{"compound": "MnP-type NiSi", "space_group": "Pnma", "system": "(100) face, film 13.0 angstroms in thickness", "method": "DFT (LDA)", "remark": "doubtful: it includes the strain energy of another functional's geometry", "surface energy [J/m²]": 2.60}
{"compound": "ZrTiSi2", "space_group": "Pmn21", "system": "(010) surface, 13.4 Å film", "method": "r2SCAN+SOC", "remark": "doubtful: it includes the strain energy of another functional's geometry", "surface energy [J/m²]": 2.57}
{"compound": "Pb₃SeTe₂", "space_group": "I4/mmm", "system": "(110) face, film 12.7 angstroms in thickness", "method": "DFT (PBEsol)", "surface energy [J/m²]": 0.20}
{"compound": "MoCrC₂", "space_group": "P-3m1", "system": "(10-10) face, film 9.7 angstroms in thickness", "method": "DFT (PBEsol)", "remark": "doubtful", "surface energy [J/m²]": 2.44}
{"compound": "pyrite-type ZnSe₂", "space_group": "Pa-3", "system": "(110) face, film 6.6 angstroms in thickness", "method": "PET-OMat-S (machine-learned potential)", "surface energy [J/m²]": 0.32}
{"compound": "Au", "system": "(001) face, film 22.4 angstroms in thickness", "method": "DFT (PBE)", "remark": "doubtful: it includes the strain energy of another functional's geometry", "surface energy [J/m²]": 1.11, "lab value": "Au (Fm-3m): mean surface energy = 1.41 J/m² (near melting point)"}
{"compound": "tetragonal BaO₂", "system": "(001) face, film 6.9 angstroms in thickness", "method": "PW91", "surface energy [J/m²]": 0.27}
{"compound": "half-Heusler MgCuBi", "system": "(110) face, film 9.0 angstroms in thickness", "method": "PBE+D3(BJ)", "remark": "doubtful: it includes the strain energy of another functional's geometry", "surface energy [J/m²]": 0.94}
{"compound": "AlSb", "system": "(110) face, film 6.6 angstroms in thickness", "method": "DFT (PBE)", "surface energy [J/m²]": 0.58}
{"compound": "Mo", "system": "(110) face, film 6.7 angstroms in thickness", "method": "optB86b-vdW", "remark": "doubtful: it includes the strain energy of another functional's geometry", "surface energy [J/m²]": 3.29, "lab value": "Mo (Im-3m): mean surface energy = 3 J/m²"}
{"compound": "beta-FeP₄", "system": "(001) face, film 19.2 angstroms in thickness", "method": "PET-OMat-S (machine-learned potential)", "surface energy [J/m²]": 0.76}
{"compound": "RuNi", "space_group": "R-3m", "system": "(10-10) surface, 4.5 Å film", "method": "DFT (PBE)", "remark": "doubtful: it includes the strain energy of another functional's geometry", "surface energy [J/m²]": 2.50}
{"compound": "wolframite-type MgWO₄", "system": "(001) face, film 5.0 angstroms in thickness", "method": "DFT (PBE)", "surface energy [J/m²]": 0.72}
{"compound": "B1 YBi", "system": "(001) face, film 12.5 angstroms in thickness", "method": "DFT (PBE)", "remark": "doubtful: it includes the strain energy of another functional's geometry", "surface energy [J/m²]": 0.44}
{"compound": "Ag3Sb", "space_group": "Pmmn", "system": "(100) surface, 7.4 Å film", "method": "PET-OMat-S (machine-learned potential)", "surface energy [J/m²]": 0.45}
{"compound": "Ti3MoSi2C6", "space_group": "C2", "system": "(100) surface, 4.8 Å film", "method": "DFT (r2SCAN)", "surface energy [J/m²]": 1.64}
{"compound": "GeTi₂O₆", "space_group": "C2", "system": "(001) face, film 5.9 angstroms in thickness", "method": "PET-MAD-S 1.6 (machine-learned potential)", "surface energy [J/m²]": 1.77}
{"compound": "wurtzite InAs", "system": "(11-20) face, film 8.6 angstroms in thickness", "method": "PET-OMat-S (machine-learned potential)", "surface energy [J/m²]": 0.39, "lab value": "InAs (F-43m): surface energy = 0.43 J/m² (single crystal, (110) face, indentation)"}
{"compound": "Ti₂Nb₃CN₄", "space_group": "Immm", "system": "(010) face, film 4.3 angstroms in thickness", "method": "DFT (PBEsol)", "surface energy [J/m²]": 1.58}
{"compound": "NiCuO₄", "space_group": "Imma", "system": "(110) face, film 4.0 angstroms in thickness", "method": "DFT (PBE)", "remark": "doubtful: it includes the strain energy of another functional's geometry", "surface energy [J/m²]": 0.75}
{"compound": "Ag₃In", "space_group": "P-3m1", "system": "(10-10) face, film 7.8 angstroms in thickness", "method": "DFT (r2SCAN)", "surface energy [J/m²]": 0.54}
{"compound": "CSi₃", "space_group": "P3m1", "system": "(11-20) face, film 10.1 angstroms in thickness", "method": "CHGNet 0.3.0 (machine-learned potential)", "surface energy [J/m²]": 0.67}
{"compound": "CdSnAs₂", "space_group": "R-3m", "system": "(11-20) face, film 6.0 angstroms in thickness", "method": "optB88-vdW", "surface energy [J/m²]": 0.66}
{"compound": "PtNiSi₂", "space_group": "Pmn2₁", "system": "(100) face, film 3.5 angstroms in thickness", "method": "SevenNet-0 (machine-learned potential)", "surface energy [J/m²]": 1.07}